DFT results

crystal; space group; system; theory; remark; result; measured
tetragonal Rh₂In₂Sn (100) surface; P4/mbm, #127; 7.1 Å thick film; HISS+SOC; doubtful: it includes the strain energy of another functional's geometry; surface formation energy 1.40 J m-2; -
monoclinic Y₄SnTe₄; C2/m, #12; -; r2SCAN+SOC; -; DOS near E_F (about ±0.4 eV) 0.110 states/eV per atom; -
ScCr2AlS6; R3; Cd substituting for Al, 1 in 4; r2SCAN meta-GGA; -; "total spin moment per cell 23 Bohr magnetons; largest on-site spin moment 2.883 Bohr magnetons"; -
tetragonal Mg₂YSi₂; P4/mmm, #123; V_Y (q = 0) defect, supercell size: 30 atoms, reference: pure elements; vdW-DF3-opt2; doubtful: it includes the strain energy of another functional's geometry; formation energy E_f 3.40 eV; -
TaRu3; -; (0001) film, about 9 Å thick, with Co for the outermost Ru; DFT-LDA; -; theoretical band-gap energy 0.00 eV; -
Li2Ba2PSb; P-6m2; neutral Sb vacancy, 24-atom cell; r2SCAN meta-GGA; -; "mean outward relaxation of the nearest neighbours around the defect -0.079 angstrom; largest atomic shift in the host crystal 0.079 angstrom"; -
Na2TlPO4; I-42m; (100) surface, 14.1 Å film; HSE06 hybrid DFT; -; ionization potential 6.36 eV; -
MgCu2In2S5; Cm; (010) surface, 7.9 Å film; HLE16; -; CBM depth below vacuum 5.19 eV; -
tetragonal TaSn₂; I4/mcm, #140; Ga_Sn defect, on 1 of 16 sublattice sites; DFT (PBEsol); -; substitutional energy 0.27 eV; -
V2TiMoS8; Pmm2; P substituting for S (next to 2 Mo and 1 V), 6.25% P; r2SCAN+D3(BJ); -; "unit-cell parameter a 3.216 angstrom; b-axis lattice constant 11.81 angstrom; length of lattice vector c 5.602 angstrom; mean dopant-site bond length (CN = 3) 2.383 angstrom; atomic volume change ΔΩ/Ω_0 -0.403 %"; -
hexagonal HfPtZn; P6̄2m, #189; -; rMS-RPBEl; -; DOS near E_F (about ±0.4 eV) 0.572 states/eV per atom; -
3R-CuInO₂; -; W_Cu defect, on 1 of 7 sublattice sites; HSE06 hybrid DFT; doubtful: the run may have ended in a false, metastable or unconverged electronic or spin state; "theoretical largest eigenvalue gap in the neighborhood of the Fermi level 0.647 eV; theoretical energy gap between occupied and unoccupied states 0.647 eV; total spin moment per cell 1 Bohr magnetons; largest on-site spin moment 0.618 Bohr magnetons"; -
orthorhombic Mn₄GaAl₃; Pmmm, #47; -; PBEsol+DMFT; -; "largest paramagnetic-state d-shell local moment at long times 2.664 Bohr magnetons; largest instantaneous d-shell moment m_inst 3.041 Bohr magnetons"; -
A15 Mo₃Al; Pm3̄n, #223; Ga_Mo defect, on 1 of 24 sublattice sites; HSE06 hybrid DFT; -; DOS near E_F (about ±0.4 eV) 0.380 states/eV per atom; -
antifluorite Li2S; Fm-3m; -; DFT (PBEsol); -; cell volume per atom 15.1 A^3/atom; volume = 15.62 Å³/atom (diffraction)
YAuO2; P63/mmc; (10-10) surface, 12.2 Å film; DFT-LDA; -; ionization potential 5.71 eV; -
tetragonal Mg₂Y₃Ag (110) surface; P4/mmm, #123; 5.2 Å thick film; BLYP; doubtful: it includes the strain energy of another functional's geometry; surface formation energy 0.81 J m-2; -
triclinic AgTl₂AsSe₄; P1, #1; Hg_Ag defect, on 1 of 4 sublattice sites; HSE06 hybrid DFT; -; substitutional energy 1.06 eV; -
trigonal Pt₅S₂Se₃Te₅; P3m1, #156; V_Te (q = 0) defect (site 1 of 5), supercell of 60 atoms; r2SCAN+SOC; -; DOS near E_F (about ±0.4 eV) 0.288 states/eV per atom; -
tetragonal Y₂Pd₄ZnSi₃; P4̄m2, #115; Cd_Zn defect, on 1 of 4 sublattice sites; r2SCAN meta-GGA; -; DOS near E_F (about ±0.4 eV) 0.509 states/eV per atom; -
tetragonal CdHg₂ZnS₄ (100) surface; I4̄2m, #121; 5.7 Å thick film; HSE06 hybrid DFT; -; theoretical band-gap energy 2.16 eV; -
Na2MnSiSe4; P-4; neutral Si-on-Mn antisite (site 2 of 2), 32-atom cell; r2SCAN meta-GGA; -; "mean outward relaxation of the nearest neighbours around the defect 0.151 angstrom; largest atomic shift in the host crystal 0.375 angstrom"; -
monoclinic BaMg₄In₈; C2/m, #12; -; DFT (PBEsol); -; DOS near E_F (about ±0.4 eV) 0.399 states/eV per atom; -
triclinic MgGaAlSe₂Te₂; P1, #1; Br_Se defect (site 1 of 2), on 1 of 10 sublattice sites; HSE06 hybrid DFT; -; "unit-cell parameter a 5.995 angstrom; b-axis lattice constant 6.088 angstrom; length of lattice vector c 7.092 angstrom; mean dopant-site bond length (CN = 3) 2.730 angstrom; atomic volume change ΔΩ/Ω_0 1.977 %"; -
trigonal Sc₂Se₃; P3̄1c, #163; Oᵢ (q = 0) defect, 40-atom supercell, Se-rich conditions; OFR2; doubtful: it includes the strain energy of another functional's geometry; formation energy E_f -1.48 eV; -
rhombohedral Fe₂Co₃Ni₂ (112̄0) surface; R3m, #160; 6.2 Å thick film; r2SCAN+rVV10; -; "DOS near E_F (about ±0.2 eV) 0.808 states/eV per atom; spin polarization around the Fermi energy -61.47 %; largest on-site spin moment 3.266 Bohr magnetons"; -
monoclinic In₃Al₃P₅Sb; Cm, #8; Sb_In (q = 0) defect (site 1 of 3), supercell size: 36 atoms, reference: pure elements; DFT-LDA; doubtful: it includes the strain energy of another functional's geometry; formation energy E_f 1.60 eV; -
pyrite-type SnO₂; Pa3̄, #205; Ir_Sn defect, on 1 of 8 sublattice sites; DD-r2SCANH; doubtful: the run may have ended in a false, metastable or unconverged electronic or spin state; "theoretical largest eigenvalue gap in the neighborhood of the Fermi level 0.807 eV; theoretical energy gap between occupied and unoccupied states 0.000 eV; largest on-site spin moment 0.661 Bohr magnetons"; undoped SnO2 (P42/mnm): band gap = 3.6 eV (300 K, optical)
triclinic LiNiSO₄F; P1̄, #2; Oᵢ (q = 0) defect, supercell of 32 atoms; HSE06 hybrid DFT; -; "theoretical largest eigenvalue gap in the neighborhood of the Fermi level 4.737 eV; theoretical energy gap between occupied and unoccupied states 4.737 eV; total spin moment per cell 0.000 Bohr magnetons; largest on-site spin moment 1.789 Bohr magnetons"; -
Heusler ZrNi2In; Fm-3m; (110) surface, 4.4 Å film; PET-MAD-S 1.6 (machine-learned potential); -; surface formation energy 1.61 J m-2; -
LaZnSi; I-4m2; (100) surface, 6.3 Å film; r2SCAN meta-GGA; -; surface formation energy 1.33 J m-2; -
tetragonal Na₂TiGeO₅; P4/nmm, #129; Hᵢ (q = 0) defect, supercell of 36 atoms; HISS; -; "theoretical largest eigenvalue gap in the neighborhood of the Fermi level 3.197 eV; theoretical energy gap between occupied and unoccupied states 3.076 eV; total spin moment per cell 1 Bohr magnetons; largest on-site spin moment 0.697 Bohr magnetons"; -